Simulation summary

Ta₄Ti₃ (space group P6/mmm)
functional: r²SCAN
density of states within about 0.2 eV of the Fermi level: 1.572 states/eV per atom

LaLi₂Rh (space group Cmcm)
functional: PET-MAD-S 1.6 (machine-learned potential)
remark: without LO-TO splitting
top optical phonon: 379 cm⁻¹

Mg₅MnPt₆ (space group Immm)
functional: HSE12
remark: not the ground state
net moment: 0.40 μB per atom

YTaPb (space group P4/nmm)
functional: AM05
density of states within about 0.2 eV of the Fermi level: 0.920 states/eV per atom

Al₂In₃PSb₄ (space group C2)
functional: WC
hole mass (harmonic mean over directions): 0.081 m_e

3R-copper aluminum dioxide, +2% uniaxial deformation along [0001]
functional: r²SCAN
remark: doubtful: two programs disagree under PBEsol
hole mass (harmonic mean over directions): 1.944 m_e
expt.: unstrained CuAlO2 (delafossite 3R, R-3m): hole mass = 0.6 m_e (single crystal, in the basal plane, 300 K, ARPES)

SiHBr3 (space group P63), at 8 GPa
functional: vdW-DF-cx
volume: 20.4 Å³ per atom

Pb2Zn2SeTe3 (space group Pmm2)
functional: GGA-PBEsol
energy of formation: -0.26 eV per atom

OPb₂Se (space group P4/nmm)
functional: SevenNet-0 (machine-learned potential)
lowest optical phonon at the zone centre (negative if imaginary): -97.73 cm⁻¹

NiAs-type zirconium monotelluride
functional: GGA-PBEsol
remark: doubtful
mean Fermi velocity: 3.289 10⁵ m/s

LaTiAl2O6 (space group P4/mmm)
functional: r²SCAN
net moment: 0.10 μB per atom

TlSe-type GaInSe₂, under biaxial strain of +3.6% in the (001) plane
functional: r²SCAN
strain normal to the (001) plane: -1.226 %